First-principles data

1. VCoB₃ (Cmcm), H at an interstitial site: r²SCAN binding energy of one added H atom -1.25 eV, volume that one added H atom takes up 2.4 Å³, change of the cell's net moment with one H atom added 0.00 μB
2. Li₄MoO₅ (C2/c): GGA-PBEsol formation energy -2.18 eV/atom
3. KGe2N3 (Cmc21): r²SCAN binding energy of a hydrogen-like donor 40.01 meV, orbital radius of a hydrogen-like donor 18.1 Å, static permittivity that screens a point charge 9.9
4. NaLuTe₂ (R3̄m), gap: HSE06, wavelength: 589, thickness: 500: r²SCAN with independent particles and HSE06's gap, at 589 nm refractive index at 589 nm, if that lies below the direct gap 2.80, birefringence at 589 nm, if that lies below the direct gap 0.262
5. CsMgP (P4/nmm): r²SCAN+rVV10 density 3.67 g/cm³, cohesive energy 2.86 eV/atom
6. Be3Ga7AlI16 (P1): r²SCAN+rVV10 hole mass in the heaviest direction 12.98 mₑ, holes' distance to the next band at their edge 0.21 eV, electrons' least distance to the next band, among the states near their edge 0.04 eV, holes' least distance to the next band, among the states near their edge 0.13 eV, distance from the electrons' edge to the other spin's 0.00 eV, distance from the holes' edge to the other spin's 0.00 eV
7. 2H-AlGa₃N₄ with a thickness of 20 µm and a doping density of 2.4 × 10¹⁶ cm⁻³: Golden-rule ionisation rates on PBE orbitals with energies corrected to HSE06 holes' ionisation threshold 5.02 eV
8. lithium orthothiostannate (Li₄SnS₄) (I222): r²SCAN+rVV10 energy above competing phases 68 meV/atom
9. CuSe₃I (Pmna): r²SCAN+rVV10 volume 26.6 Å³/atom; vs expt.: CuSe3I (R-3m): volume = 27.06 Å³/atom (diffraction)
10. Rb₄MgCdO₄ (I222): DD-r²SCANH with spin-orbit coupling theoretical band gap 4.82 eV
11. Be₆Te₄I₃Br (I4̄2d): HSE06 theoretical band gap 3.45 eV
12. Hf5Ge3Si (P63/mcm): BEEF-vdW net magnetic moment 0.00 μB/atom